Simulation summary

Q: What does r²SCAN give for Sr2CuO2Cl (R-3m)?
A: The magnetic moment per atom is 0.0 μB per atom.

Task: estimate the r2SCAN+rVV10 result for MnAs$_{4}$ (P2$_{1}$/c, monoclinic).
Answer: computed E$_{g}$ 0.0 eV

Q: What does HSE06 give for LiBH4 (P63mc)?
A: The computed E$_{g}$ is 7.8 eV.

Task: estimate the r²SCAN result for MgTi2N3 (Immm).
Answer: ρ(300 K) 27 μΩ-cm

Q: What does HSE06 give for HfTi$_{2}$S$_{6}$ (R-3, rhombohedral)?
A: The computed minimum direct band gap is 1.62 eV.

Task: estimate the r²SCAN result for LaB5O9 (P21/c).
Answer: ε$_{s}$ 8

Task: estimate the r2SCAN+rVV10 result for Cu$_{2}$ZnSiSe$_{4}$ (Pc, monoclinic).
Answer: frequency of the lowest Γ-point optical mode 51 cm^-1 and highest zone-centre vibrational frequency including the LO shift 420 cm^-1

Task: estimate the r2SCAN+D4 result for β-ZrNI.
Answer: calculated density 6.02 g/cm3 and energy relative to competing phases 25 meV/atom
Experiment gives ZrNI (FeOCl type, Pmmn) a density of 5.31 g/cm³ (X-ray density, X-ray powder diffraction).

Task: estimate the r2SCAN+rVV10 result for Tl3VS4 (I-43m).
Answer: average volume per atom 26 Å³/atom
When it is measured, the volume is 26.41 Å³/atom (diffraction).

Q: What does linear response in r2SCAN give for BaTaO3 (Pm-3m)?
A: The electron-phonon coupling constant λ is 0.22.

Q: What does HSE06 give for Cd(HCO$_{2}$)$_{2}$ (Imm2, orthorhombic)?
A: The computed minimum direct band gap is 5.53 eV.

Task: estimate the HSE06 result for CdSiO$_{3}$ (R-3, rhombohedral).
Answer: enthalpy of formation -2.1 eV atom⁻¹
As measured, CdSiO3 (phase not stated) has a formation enthalpy of -1189 kJ/mol (298 K).

Q: What does r2SCAN+rVV10 give for ZnBeSi$_{2}$O$_{6}$ (R-3, rhombohedral)?
A: The frequency of the lowest Γ-point optical mode is 51 cm^-1 and the highest zone-centre vibrational frequency including the LO shift is 1109 cm^-1.

Q: What does r²SCAN give for SrLaAlO$_{4}$ (I4mm, tetragonal)?
A: The enthalpy of formation is -3.5 eV atom⁻¹.

Q: What does r²SCAN give for Ag$_{6}$HgS$_{7}$ (R3, rhombohedral)?
A: The enthalpy of formation is 0.0 eV atom⁻¹.

Task: estimate the PBEsol, at 300 K with vibrations result for PaRh2P2 (P-3m1).
Answer: PBEsol volume at 300 K including vibrational effects 16.89 Å³/atom